{"formula": "MoWS2Se2", "sg": "P-6m2, No. 187", "case": "pressurized to 2 GPa", "xc": "GFN1-xTB (tight binding)", "volume [Å³/atom]": 17.6}
{"formula": "SnPb2S3", "sg": "P-3m1, No. 164", "xc": "DFT-PBE", "volume [Å³/atom]": 26.3}
{"formula": "HfCaH6", "sg": "C2/m, No. 12", "xc": "PET-MAD-S 1.6 (machine-learned potential)", "volume [Å³/atom]": 8.2}
{"formula": "B2 rubidium chloride", "case": "biaxial ε_∥ = -1.2%, (110) plane", "xc": "DFT-PBEsol", "volume [Å³/atom]": 28.9, "measured": "unstrained RbCl (Fm-3m): volume = 35.60 Å³/atom (diffraction)"}
{"formula": "β1-ZnPd", "case": "uniaxially strained by +1.6% along [001]", "xc": "rVV10", "volume [Å³/atom]": 14.8, "measured": "unstrained ZnPd (P4/mmm): volume = 14.06 Å³/atom (diffraction)"}
{"formula": "Mo2WTa3", "sg": "Amm2, No. 38", "case": "uniaxially strained by -2.25% along [010]", "xc": "DFT-r2SCAN", "volume [Å³/atom]": 16.6}
{"formula": "epsilon-Ag3Sn", "sg": "Pmmn", "xc": "DFT-PBEsol", "volume [Å³/atom]": 18.2, "measured": "volume = 18.49 Å³/atom (diffraction)"}
{"formula": "AlGaN2", "sg": "Pmma", "xc": "rev-vdW-DF2", "volume [Å³/atom]": 15.5}
{"formula": "In2GaAlP4", "sg": "R3m", "xc": "SevenNet-0+D3(BJ) (machine-learned potential)", "volume [Å³/atom]": 22.7}
{"formula": "TiAl (titanium aluminide)", "sg": "P-6m2, No. 187", "xc": "DFT-PBEsol", "volume [Å³/atom]": 16.3}
{"formula": "CuCo2O4", "sg": "Fd-3m", "case": "-0.8% biaxial strain in the (001) plane", "xc": "PET-OMat-S (machine-learned potential)", "volume [Å³/atom]": 9.5}
{"formula": "ZnRhY2", "sg": "P4/mmm, No. 123", "case": "biaxial ε_∥ = +3%, (001) plane", "xc": "DFT-PBE", "volume [Å³/atom]": 22.2}
{"formula": "Li2O (lithium oxide)", "sg": "Pn-3m, No. 224", "xc": "DFT-r2SCAN", "volume [Å³/atom]": 11.9, "measured": "Li2O (Fm-3m): volume = 8.22 Å³/atom (diffraction)"}
{"formula": "WHfO4", "sg": "Pc, No. 7", "case": "biaxial ε_∥ = -0.5%, (001) plane", "xc": "DFT (LDA)", "volume [Å³/atom]": 10.5}
{"formula": "rock-salt barium telluride", "xc": "MACE-MPA-0 (machine-learned potential)", "volume [Å³/atom]": 44.4, "measured": "volume = 42.62 Å³/atom (diffraction)"}
{"formula": "TiSnBa2O6", "sg": "P4/mmm, No. 123", "case": "biaxial ε_∥ = -0.5%, (110) plane", "xc": "rigid-ion Morse (force field)", "volume [Å³/atom]": 13.3}